Simulation summary

compound & symmetry & system & theory & remark & result & experiment \\
\hline
Sc2Bi2Sb2Te9 & Cm & under 2 GPa & rev-vdW-DF2 & - & calculated minimum direct band gap 0.546 eV & - \\
Cu3NbSe4 (copper niobium selenide) & I-42m & - & HSE06 & - & calculated minimum direct band gap 1.194 eV & Cu3NbSe4 (P-43m): smallest direct gap 2.45 eV (powder, optical absorption) \\
Y2O3 (yttrium(III) oxide) & Pbca & - & r²SCAN+rVV10 & - & calculated minimum direct band gap 5.104 eV & Y2O3 (Ia-3): band gap 5.6 eV (approximate value) \\
2H-indium(III) arsenide & - & shear strain of +6.75% between the [0001] and [1-100] directions & r2SCAN & doubtful: the gap is so narrow that the bands may be crossed or inverted & calculated minimum direct band gap 0.162 eV & InAs (wurtzite, P63mc): band gap 0.48 eV (nanostructure, 10 K, polarized photocurrent spectroscopy) \\
SnBr3 & R-3 & - & r²SCANh & - & calculated minimum direct band gap 3.294 eV & - \\
C6H12N2PdS4 & P-1 & under 1.5 GPa & r²SCAN+D3(BJ) & - & calculated minimum direct band gap 2.463 eV & - \\
ThZrTiO6 & Cm & +1.6% [100] uniaxial strain, lateral dimensions fixed & DD-RSH-CAM+SOC & - & calculated minimum direct band gap 6.466 eV & - \\
LiSeAsS & Cm & (100)-plane biaxial strain: -1% & MN12-SX & - & calculated minimum direct band gap 0.978 eV; median optical transition energy 1.617 eV & - \\
InSbS3 & P3m1 & on the lattice of InSbSe3 & HSE06+D3(BJ) & - & calculated minimum direct band gap 1.597 eV; directionally averaged hole effective mass (harmonic mean) 0.766 mₑ & - \\
Sn3P4 & P-43m & - & AM05 & - & calculated minimum direct band gap 0.928 eV & - \\
CrRuP & Pnma & - & LDA (VWN) & - & calculated minimum direct band gap 0.305 eV & - \\
Mo2S2SeTe & P3m1 & -1% biaxial strain in the (0001) plane & r²SCAN+rVV10 & - & calculated minimum direct band gap 1.346 eV & - \\
Cs2BaSrTe2F2 & P4mm & under 1.5 GPa & SCAN0 & - & calculated minimum direct band gap 2.649 eV & - \\
Ca4MgCdP2As2 & Cm & (001)-plane biaxial strain: +1%, cell clamped out of plane & r²SCANh & - & calculated minimum direct band gap 2.209 eV & - \\
pyrochlore Bi2Sn2O7 & Fd-3m & +2% uniaxial strain along [110] & PBEsol & - & calculated minimum direct band gap 2.843 eV & - \\
Rb2AgBr7 & I4/mmm & - & M06-SX & - & calculated minimum direct band gap 1.603 eV; directionally averaged hole effective mass (harmonic mean) 0.576 mₑ & - \\